Calculations on C₁₈H₁₀Br₂N₂O₄ (P2₁/c) (under 2 GPa) with LDA yield a volume per atom of 9.5 Å³/atom. In the lab, C18H10Br2N2O4 (P21/c) at ambient pressure shows a volume of 11.17 Å³/atom (298 K, diffraction).
With r2SCAN, we obtain for BiTe (Fm3̄m) a volume per atom of 33.8 Å³/atom. As measured, BiTe (Fm-3m) has a volume of 33.85 Å³/atom (diffraction).
With r2SCAN, we obtain for PtPd₂Zn₆ (C2/m) (-1.5% (001) biaxial strain) a volume per atom of 13.9 Å³/atom.
With SevenNet-l3i5 (machine-learned potential), we obtain for Hf6ZrTiAs2 (P4/mmm) a volume per atom of 24.4 Å³/atom.
Calculations on Sc₂In₂Al₃N₇ (Cm) (uniaxial strain ε = -1.6% along [010]) with r2SCAN yield a volume per atom of 10.5 Å³/atom.
Calculations on Ga₃Al₂As₅ (I4̄m2) (+1% (001) biaxial strain) with PET-MAD-S 1.6 (machine-learned potential) yield a volume per atom of 23.1 Å³/atom.
With r2SCAN, we obtain for Be2Zn3Se3Te2 (R3m) a volume per atom of 22.7 Å³/atom.
With r2SCAN, we obtain for AlWN₃ (Pmc2₁) a volume per atom of 12.5 Å³/atom.
Calculations on C₁₀Br₈ (P2₁/c) with PET-MAD-S 1.6+D3(BJ) (machine-learned potential) (remark: doubtful: it relaxed to a cell whose proportions differ from the given one's by over 8%) yield a volume per atom of 20.9 Å³/atom. Experimentally, C10Br8 (Pbcn) has a volume of 20.44 Å³/atom (100 K, diffraction).
Calculations on PdAuSb₂ (P3̄m1) with mBEEF yield a volume per atom of 21.5 Å³/atom.
Calculations on C4H4Cl2 (P-1) (at 3 GPa) with PET-OMAD-S+D3(BJ) (machine-learned potential) yield a volume per atom of 10.5 Å³/atom.
Calculations on Al₃S₄ (Cmmm) with PET-MAD-S 1.6 (machine-learned potential) yield a volume per atom of 17.4 Å³/atom.
With r2SCAN, we obtain for PdAg₂Se (Cmcm) a volume per atom of 18.5 Å³/atom.
Calculations on Ba₃Sr₂PbO₆ (C2) with HSE06 yield a volume per atom of 19.4 Å³/atom.
Calculations on C4H8I4Sn (P-421c) (+1% biaxial strain in the (110) plane) with HSE06+D3 yield a volume per atom of 19.9 Å³/atom. As measured, unstrained C4H8I4Sn (P-421c) has a volume of 19.25 Å³/atom (298 K, diffraction).
Calculations on AlBrI₂ (P1̄) (under 8 GPa) with HSE06+D3 yield a volume per atom of 27.0 Å³/atom.
Calculations on InB₃P₃As (Cm) (under 2 GPa) with r2SCAN yield a volume per atom of 15.1 Å³/atom.
With PBEsol, we obtain for KNdSe₂ (R3̄m) a volume per atom of 29.9 Å³/atom.
With HSE06, we obtain for Ta₂Se₃ (P2₁/m) (+0.75% (100) biaxial strain) a volume per atom of 20.2 Å³/atom.
Calculations on Zr₆MnSn₂ (P6̄2m) (under 6 GPa) with HSE06 yield a volume per atom of 20.3 Å³/atom.
With MACE-MPA-0 (machine-learned potential), we obtain for Sr₃LaSe₄ (Cmmm) a volume per atom of 30.2 Å³/atom.
With SCAN, we obtain for SbTe (Fm-3m) a volume per atom of 30.6 Å³/atom.
Calculations on BaSc₂Te₄O₁₂ (P1̄) (uniaxial strain ε = -2.4% along [100]) with r2SCAN yield a volume per atom of 16.9 Å³/atom.
Calculations on InGaSbAs (Pm) with PET-MAD-S 1.6 (machine-learned potential) yield a volume per atom of 28.6 Å³/atom.
Calculations on CuNiO₂ (I4₁22) (+1% (100) biaxial strain) with HISS yield a volume per atom of 10.2 Å³/atom.
With PBEsol, we obtain for Pt₂Ni₃Pb₄ (P3m1) (-0.75% (0001) biaxial strain) a volume per atom of 18.5 Å³/atom.
With HSE06, we obtain for K2Li4SbAs (Pmm2) a volume per atom of 25.4 Å³/atom.
Calculations on tetragonal SrTiO₃ with rigid-ion Morse (force field) (remark: doubtful) yield a volume per atom of 12.1 Å³/atom. In experiments on it, the volume is 11.84 Å³/atom (diffraction).
Calculations on Mn₆Si (R3̄m) with r2SCAN (remark: doubtful) yield a volume per atom of 13.8 Å³/atom.
With r2SCAN, we obtain for Mg₆SnO₈ (Fm3̄m) (-1.5% (001) biaxial strain) a volume per atom of 10.1 Å³/atom.
With r2SCAN, we obtain for Zn2MoO4 (C2/c) a volume per atom of 13.3 Å³/atom.
Calculations on LuHfTi₂N₄ (P2/m) with PBEsol yield a volume per atom of 10.7 Å³/atom.